DFT results

ScWO4 (Cmmm) was studied in DFT-LDA, where its density of states within about 0.2 eV of the Fermi energy equals 0.387 states/eV per atom.

RhNiP (F-43m) was studied in GGA-PBEsol (remark: without LO-TO splitting), where its top zone-centre optical mode equals 355 cm⁻¹.

Co2PdSn4 (R-3m) was studied in MACE-MPA-0 (machine-learned potential) (remark: without LO-TO splitting), where its top zone-centre optical mode equals 200 cm⁻¹.

Within PBEsol+D3(BJ), chalcopyrite CuGaSe2 (I-42d) is found to have a V/N of 22 Å³/atom. Experimentally, it has a volume of 21.76 Å³/atom (293 K, diffraction).

Within DFT-LDA, Mg2Au3Sb (P-3m1) (on the lattice of Mg2Ir3Sb) is found to have a density of states within about 0.2 eV of the Fermi energy of 0.286 states/eV per atom.

Within HSE06 hybrid DFT, ZrGe2O6 (P-31m) (+4.5% shear strain between [11-20] and [0001]) is found to have a theoretical smallest direct gap of 5.369 eV.

GaAlB2P4 (Amm2) (-3% biaxial strain in the (001) plane, other dimensions held) was studied in HSE06 hybrid DFT, where its mean nearest-neighbor separation equals 2.067 Å, its shortest bond length from P to its first coordination sphere equals 1.999 Å and its longest P bond length in the first coordination shell equals 2.275 Å.

Within GGA-PBEsol, Hg2SnSiAs4 (I-42m) is found to have a V/N of 26 Å³/atom.

LaNbAl4 (F-43m) was studied in HSE06 hybrid DFT, where its Voigt–Reuss–Hill shear modulus equals 38.25 GPa, its polycrystalline Young's modulus (Hill) equals 101.8 GPa, its elastic tensor component C11 equals 173.9 GPa, its elastic tensor component C12 equals 63.11 GPa, its elastic tensor component C44 equals 29.74 GPa and its Poisson's ratio from the Hill-averaged bulk and shear moduli equals 0.330.

antiperovskite Sc3InN (Pm-3m) (-3% uniaxial strain along [111]) was studied in PET-MAD-S 1.6 (machine-learned potential) (remark: without LO-TO splitting), where its top zone-centre optical mode equals 467 cm⁻¹.

ZrNbGa4 (F-43m) was studied in PET-MAD-S 1.6 (machine-learned potential), where its Voigt–Reuss–Hill shear modulus equals 71.35 GPa, its polycrystalline Young's modulus (Hill) equals 180.7 GPa, its elastic tensor component C11 equals 214.3 GPa, its elastic tensor component C12 equals 86.36 GPa, its elastic tensor component C44 equals 76.72 GPa and its maximum zone-centre phonon frequency ω_max of the modelled cell equals 322.8 cm⁻¹.

WO2Cl2 (Pmc2_1) (-3% biaxial strain in the (100) plane) was studied in r2SCAN+rVV10 (remark: doubtful), where its ΔE vs. the undeformed cell equals 25.06 meV atom⁻¹ and its average in-plane stress (tensile positive) equals -6.490 GPa.

Within Hartree-Fock, chalcopyrite MgGeAs2 (at 4.5 GPa) is found to have a V/N of 24 Å³/atom.

Within MS0, Sn8S3SeTe4 (R-3m) (remark: doubtful: it includes the strain energy of another functional's geometry) is found to have a heat of formation of -0.3 eV per atom.

Within r2SCAN meta-GGA, SrAgAl2Si (Imm2) is found to have a density of states within about 0.4 eV of the Fermi energy of 0.215 states/eV per atom.

Zn4SSe2Te (P4/mmm) was studied in HISS, where its theoretical Eg equals 0.0 eV.